When MoWN₂ [P6̄m2, No. 187] is calculated with PET-OMat-S (machine-learned potential), the lowest zone-centre optic mode frequency (negative when imaginary) is 88.70 cm-1.

When AlB2-type hafnium diboride [P6/mmm, No. 191] (under 10 GPa) is calculated with DFT (PBE), the volume per atom is 9.6 Å^3/atom. Experiment gives HfB2 (P6/mmm) at ambient pressure a volume of 9.90 Å³/atom (diffraction).

When B1 magnesium sulphide is calculated with r2SCAN meta-GGA, the volume per atom is 17.5 Å^3/atom. Measurements on it find a volume of 17.61 Å³/atom (diffraction).

When alpha-lithium aluminum oxide (under 1.5 GPa) is calculated with PET-MAD-S 1.6 (machine-learned potential), the volume per atom is 7.9 Å^3/atom. When LiAlO2 (P41212) at ambient pressure is measured, the volume is 10.43 Å³/atom (345 K, diffraction).

When Sc₂AlN₃ [I4/mmm, No. 139] is calculated with PET-OMAD-S (machine-learned potential), the formation energy per atom is -1.75 eV atom⁻¹.

When LiYS₂ [R3̄m, No. 166] is calculated with WC, the volume per atom is 19.8 Å^3/atom.

When rock-salt boron phosphide is calculated with PET-OMat-S (machine-learned potential), the volume per atom is 9.7 Å^3/atom. In experiments on BP (F-43m), the volume is 11.77 Å³/atom (diffraction).

We ran DFT (PBEsol) on rhombohedral aluminium carbide and found that its second-order elastic constant C33 is 370.0 GPa, its second-order elastic constant C44 is 105.3 GPa, its Poisson's ratio (Hill) is 0.219, its polycrystalline longitudinal elastic wave velocity v_l is 10.33 km/s, its speed of sound (shear waves, polycrystal) is 6.196 km/s and its Debye temperature Θ_D from the average sound velocity is 904.7 K.

When TaNbN₂ [Pmm2, No. 25] is calculated with r²SCAN+SOC, the D(E) averaged from about 0.2 eV below to about 0.2 eV above E_F is 0.033 states/eV per atom.

When CaCN2 [R-3m] is calculated with SevenNet-l3i5 (machine-learned potential), the bulk modulus is 72 GPa.

We ran HSEsol on RbLaSe2 [R-3m] and found that its computed minimum vertical band gap is 3.327 eV.

When defect chalcopyrite HgAl₂Se₄ is calculated with DFT (PBEsol), the volume per atom is 25.3 Å^3/atom. Measurements on it find a volume of 24.99 Å³/atom (diffraction).

We ran DFT (PBEsol) on Li [Fm-3m] and found that its bulk modulus is 14 GPa. When Li (Im-3m) is measured, the bulk modulus is 13.3 GPa (single crystal, from single-crystal elastic constants).

When HfSiC₂ [P3m1, No. 156] (+3% [11̄00] uniaxial strain) is calculated with DFT-LDA, the computed bandgap is 1.36 eV.

When Pt₃Ga [I4/mcm, No. 140] is calculated with LAK (remark: doubtful: it includes the strain energy of another functional's geometry), the formation energy per atom is -0.45 eV atom⁻¹. Experiment gives Pt3Ga (Pm-3m) a formation enthalpy of -165 kJ/mol (powder, direct synthesis calorimetry at 1373 K).

We ran DFT (PBEsol) on CaPb3Te4 [Pm-3m] and found that its reciprocal of the direction-averaged inverse hole effective mass is 0.110 m_0, its G_VRH is 24.48 GPa, its Hill-averaged Young's modulus is 61.98 GPa, its maximum phonon frequency at Γ (simulation cell) is 147.8 cm-1, its Poisson's ratio (Hill) is 0.266 and its polycrystalline longitudinal elastic wave velocity v_l is 3.230 km/s.

We ran DFT (PBEsol) on NbMo₃ [P4/mmm, No. 123] and found that its room-temperature resistivity is 4.5 uOhm cm.

We ran PW91 on HfZr2CN2 [P-3m1] (on the lattice of HfNb2CN2) and found that its computed bandgap is 0.00 eV.

We ran DFT (PBEsol) on NiSb (nickel antimonide) [P6₃/mmc, No. 194] (fixed NiAs cell) and found that its net magnetic moment μ is 0.00 μB/atom.

When rock-salt lutetium monosulfide [Fm3̄m, No. 225] ((001) plane strained biaxially by -0.75%) is calculated with r2SCAN meta-GGA, the ρλ perpendicular to the c-axis is 9.226 10⁻¹⁶ Ω m², the ρλ product along [001] is 9.447 10⁻¹⁶ Ω m², the energy difference ΔE with respect to the unstrained lattice is 2.054 meV per atom and the average in-plane stress (tensile positive) is -2.337 GPa.

When InGaNAs [R3m, No. 160] is calculated with PET-OMat-S (machine-learned potential) (remark: without LO-TO splitting), the highest optical phonon frequency at Γ is 487 cm-1.

We ran AM05 on GaN (gallium(III) nitride) (-2.25% (0001) biaxial strain, out-of-plane dimension fixed) and found that its energy difference ΔE with respect to the unstrained lattice is 18.08 meV per atom and its average in-plane stress (tensile positive) is -11.65 GPa.

We ran DFT (PBEsol) on MgTiS₃ [R3̄, No. 148] and found that its formation energy per atom is -1.33 eV atom⁻¹.

When HfZrC₂ [P4/mmm, No. 123] is calculated with DFT (PBEsol), the density is 9.778 g cm⁻³, the mean distance to the closest neighbouring atom is 2.319 Å, the lattice parameter a is 3.280 Å, the lattice parameter c is 4.637 Å and the average nearest-neighbor distance at the 6-coordinate Zr site is 2.319 Å.

We ran DFT (PBEsol) on AgGa [P6̄m2, No. 187] and found that its volume per atom is 16.5 Å^3/atom. In experiments on AgGa (Pm-3m), the volume is 15.94 Å³/atom (diffraction).

When Ga₂CS [P6₃/mmc, No. 194] is calculated with DFT (PBEsol), the formation energy per atom is 0.25 eV atom⁻¹.

When rock-salt LiCl [Fm-3m] is calculated with DFT (PBE), the second-order elastic constant C44 is 25.06 GPa, the Poisson's ratio (Hill) is 0.235, the polycrystalline longitudinal elastic wave velocity v_l is 5.363 km/s, the speed of sound (shear waves, polycrystal) is 3.154 km/s and the Debye temperature Θ_D from the average sound velocity is 404.6 K. Experimentally, it has a C44 of 24.95 GPa (single crystal, 300 K), a Poisson's ratio of 0.217 (rock salt, 300 K, Hill average of single-crystal constants, ultrasonic pulse), a longitudinal speed of sound of 5.17 km/s (rock salt, 300 K, Hill average of measured single-crystal constants, ultrasonic pulse), a transverse speed of sound of 3.058 km/s (NaCl structure, polycrystal, derived from elastic constants and density, VRH average) and a Debye temperature of 429 K (NaCl structure, 0 K, from elastic constants, low-temperature limit).

When B1 zinc(II) selenide is calculated with revPBE, the computed bandgap is 0.00 eV. As measured, ZnSe (F-43m) has a band gap of 2.6 eV (300 K).

We ran DFT (PBE) on CoW₂ [Fm3̄m, No. 225] and found that its D(E) averaged from about 0.2 eV below to about 0.2 eV above E_F is 1.494 states/eV per atom and its average Fermi velocity is 3.527 10⁵ m/s.

We ran DFT-LDA on cubic perovskite cesium calcium fluoride [Pm3̄m, No. 221] and found that its volume per atom is 17.4 Å^3/atom.

When rock-salt NbC [Fm-3m] is calculated with DFT (PBEsol), the bulk modulus is 322 GPa. In experiments on NbC (Fm-3m), the bulk modulus is 281 GPa (powder, synchrotron X-ray diffraction in a diamond anvil cell to 38 GPa).

When antifluorite sodium sulphide [Fm3̄m, No. 225] is calculated with PBEsol on HSE06 bands+SOC, the directionally averaged electron mobility at 300 K is 84.58 cm2/V·s, the mean electron mobility in the plane of strain at 300 K is 84.58 cm2/V·s and the out-of-plane electron mobility at 300 K under in-plane strain is 84.58 cm2/V·s.